Calculated properties

| formula | symmetry | case | experiment | method | remark | result |
|---|---|---|---|---|---|---|
| wolframite-type ScTaO₄ | - | Lu substitutional on Ta, 1/4 substitution | - | HLE16 | - | theoretical width of the largest electronic gap close to EF 3.128 eV; theoretical HOMO-LUMO gap 0.071 eV |
| BaAl2S2Se2 | Cccm | - | - | DD-r2SCANH | - | theoretical width of the largest electronic gap close to EF 5.099 eV; theoretical HOMO-LUMO gap 5.099 eV |
| SnPt₃S₄Se₄ | Cm | - | - | HSEsol | - | theoretical width of the largest electronic gap close to EF 0.679 eV; theoretical HOMO-LUMO gap 0.679 eV |
| AuPSe4 | P-1 | - | - | HSE06+D3(BJ) | - | theoretical width of the largest electronic gap close to EF 1.519 eV; theoretical HOMO-LUMO gap 1.519 eV |
| KBC4N4 | I41/a | neutral C vacancy, 40-atom cell | - | HSE | - | theoretical width of the largest electronic gap close to EF 5.264 eV; theoretical HOMO-LUMO gap 5.264 eV; net spin magnetic moment per cell 2 μB; maximum spin magnetic moment on a single atom 1.171 μB |
| cryolite-type Na₃ScF₆ | - | - | - | HSEsol | - | theoretical width of the largest electronic gap close to EF 9.231 eV; theoretical HOMO-LUMO gap 9.231 eV |
| Ge5Si | P31m | C substituting for Si, 1 in 6 | - | HSE | - | theoretical width of the largest electronic gap close to EF 0.327 eV; theoretical HOMO-LUMO gap 0.327 eV |
| VH₄O₂Cl₂ | C2/m | - | - | PBE0 | not the ground state | theoretical width of the largest electronic gap close to EF 4.593 eV; theoretical HOMO-LUMO gap 4.593 eV; maximum spin magnetic moment on a single atom 2.422 μB |
| ordered Sn₀.₅Ge₀.₅Te | C2 | - | - | HSE | - | theoretical width of the largest electronic gap close to EF 0.432 eV; theoretical HOMO-LUMO gap 0.432 eV |
| zinc-blende InAs | F4̄3m | P substitutional on In, 1/16 substitution | InAs (F-43m): band gap 0.42 eV (at 2 K, by photoluminescence, on a single crystal) | mBJ | - | theoretical width of the largest electronic gap close to EF 0.518 eV; theoretical HOMO-LUMO gap 0.518 eV |
| AuCuSeS₃ | P2₁/m | Ga substitutional on Se, x_Ga = 25% | - | GGA-PBEsol | - | theoretical width of the largest electronic gap close to EF 0.219 eV; theoretical HOMO-LUMO gap 0.000 eV |
| Sc3In3Ga2N8 | Cm | neutral In-on-Ga antisite (6-fold site), 48-atom cell | - | GGA-PBEsol | - | theoretical width of the largest electronic gap close to EF 1.294 eV; theoretical HOMO-LUMO gap 1.294 eV |